NaHfF5 in C2/c, monoclinic
functional: DFT (r2SCAN)
remark: without LO-TO splitting
maximum zone-center phonon frequency (no LO-TO splitting): 656 1/cm

La5ThIn2 in P4/mmm
functional: DFT (r2SCAN)
formation energy from the elements: -0.34 eV atom⁻¹

TlMo2N4 in I-4, tetragonal
functional: DFT (r2SCAN)
crystal density: 5.13 g/cm³
atomization energy per atom: 4.82 eV atom⁻¹
total DOS at the Fermi energy: 0.40 per eV per atom

Li2H in P-3m1
functional: r²SCAN, from the optical spectrum
plasma frequency ωp of the free electrons: 4.80 eV

WOCl3 in Imm2, no spin
functional: DFT (r2SCAN)
volume: 24.1 Å3/atom

Ni2Cu2Al in I4/mmm, tetragonal
functional: DFT (r2SCAN)
crystal density: 7.97 g/cm³
atomization energy per atom: 4.40 eV atom⁻¹
total DOS at the Fermi energy: 0.447 per eV per atom

YHfF7 in P21, monoclinic
functional: DFT (r2SCAN)
volume: 15.3 Å3/atom

NaAu4Cd2 in I4/mmm
functional: DFT-PBEsol
phonon-limited resistivity along the most conductive direction at room temperature: 8.18 uOhm cm
resistivity anisotropy ρ_max/ρ_min: 1.04
phonon contribution to the electrical resistivity at 77 K (Ziman formula): 1.83 uOhm cm
phonon-limited temperature coefficient of resistivity α (300 K): 0.34 % per K
Drude relaxation time at room temperature: 18.2 fs
DFT-PBEsol intraband plasma frequency: 5.70 eV

SrAu4As2 in R-3m, rhombohedral
functional: DFT (r2SCAN)
formation energy from the elements: -0.34 eV atom⁻¹

Li6ZnTe4 in P63mc, hexagonal
functional: r²SCAN+rVV10
bulk modulus B0: 25 GPa

Li2AuPS4 in P1, triclinic
functional: DFT (r2SCAN)
formation energy from the elements: -0.72 eV atom⁻¹

ScZr2S4 in P2/m, monoclinic
functional: DFT (r2SCAN)
calculated bandgap: 0.00 eV

elpasolite K2LiScF6 in Fm-3m
functional: DFT (r2SCAN)
crystal density: 3.03 g/cm³
decomposition energy ΔEd (compound minus competing phases): -19 meV atom⁻¹
atomization energy per atom: 4.87 eV atom⁻¹

LiTaF6 in R-3, rhombohedral
functional: DFT (r2SCAN)
electronic part of the relative permittivity (εel): 2.13
lowest zone-centre optical mode frequency: 86 1/cm
highest optical phonon frequency for q → 0 including the nonanalytic term: 700 1/cm

Rb4K6Tl5Cl15 in Immm, orthorhombic
functional: r²SCAN, of the electrons alone, at long wavelengths
n_max − n_min: 0.056
optical refractive index: 1.684

K2UO4 in I4/mmm, tetragonal
functional: r²SCAN+rVV10
volume: 17.5 Å3/atom
experimental value: volume = 17.62 Å³/atom (diffraction)

Cs2PdI4 in P4/mmm, tetragonal
functional: hybrid DFT (HSE06)
calculated bandgap: 1.87 eV

CoSc7Cl12 in R-3, rhombohedral
functional: r²SCAN+rVV10
net spin moment: 0.00 μB per atom

Na2CdZnP2 in P21/m, monoclinic
functional: hybrid DFT (HSE06)
net spin moment: 0.00 μB per atom

SrAlSiN3 in Cc
functional: DFT (r2SCAN)
crystal density: 4.18 g/cm³
decomposition energy ΔEd (compound minus competing phases): 5 meV atom⁻¹
atomization energy per atom: 5.54 eV atom⁻¹
experimental value: SrAlSiN3 (orthorhombic, Cmc21): density = 4.145 g/cm³ (calculated from X-ray cell)

wurtz-stannite Li2CdSiS4
functional: r²SCAN+rVV10
formation energy from the elements: -1.14 eV atom⁻¹

Mg2ZnGa2 in P4/mbm, tetragonal
functional: DFT (r2SCAN)
formation energy from the elements: -0.11 eV atom⁻¹

Cs4Sn2Te7 in C2/c, monoclinic
functional: hybrid DFT (HSE06)
calculated bandgap: 1.94 eV

Li2PdF in R-3m, rhombohedral
functional: DFT (r2SCAN)
crystal density: 5.30 g/cm³
decomposition energy ΔEd (compound minus competing phases): 56 meV atom⁻¹
atomization energy per atom: 3.77 eV atom⁻¹
total DOS at the Fermi energy: 0.13 per eV per atom